DFT results

compound	symmetry	system	functional	remark	result	experimental value
rubidium nickel fluoride RbNiF₃	Pm-3m, #221	-	LDA	doubtful	hole mass (harmonic mean over directions) 6.711 m_e	-
intermetallic CuHf	Pm-3m, #221	-	LDA	doubtful	magnetic moment 0.0 μB/atom	-
HfSiC₂	P3m1, #156	-2% [0001] uniaxial strain	PBEsol	-	mean transverse strain 0.690 %	-
intermetallic AgAl	P-6m2, #187	+1.6% (0001) biaxial strain, out-of-plane dimension fixed	SCAN	-	calculated band gap 0.0 eV	-
rubidium indium cobalt fluoride RbIn₂CoF₁₀	Pmma, #51	-	PBE+U	-	formation energy -2.7 eV/atom	-
rutile CoF₂	-	-	PW91	-	largest spin moment on one atom 2.584 μB	ordered moment 2.57 μB (for Co, at a low temperature)
sodium neodymium sulfide NaNdS₂	R-3m, #166	under biaxial strain of -1% in the (0001) plane	PET-OMat-S+D3(BJ) (machine-learned potential)	-	volume 23 Å³/atom	-
InAgTe2	P-421m	-	r²SCAN	-	density 6.826 g/cm³; mean distance to the nearest neighbour 2.882 Å; lattice constant a 7.290 Å; lattice constant c 4.375 Å; mean distance from the In site to its 6 nearest neighbours 3.030 Å	InAgTe2 (chalcopyrite, I-42d): density 6.12 g/cm³ (X-ray)
cubic MgZrF₆	-	under an applied pressure of 20 GPa	GLLB-SC	-	calculated band gap 12.1 eV	-
copper indium telluride CuInTe₂	R-3m, #166	-	PET-MAD-S 1.6 (machine-learned potential)	-	shear modulus (Hill average) 18.90 GPa; Young's modulus (Hill average) 51.08 GPa; elastic constant C11 77.82 GPa; elastic constant C12 50.93 GPa; elastic constant C13 39.61 GPa; elastic constant C33 99.53 GPa	CuInTe2 (chalcopyrite, I-42d): Young's modulus 64 GPa (ultrasound)
rubidium tantalum niobium oxide Rb₂TaNbO₆	Pm, #6	-	PBEsol	-	electron effective mass 0.53 m_e	-
Au₂PbPSb	Amm2, #38	under biaxial strain of +1.5% in the (001) plane	PBE	-	lattice constant a 12.27 Å; lattice constant b 3.670 Å; lattice constant c 12.06 Å; density 9.219 g/cm³; mean distance to the nearest neighbour 2.535 Å; shortest distance from Sb to its first shell of neighbours 2.547 Å	-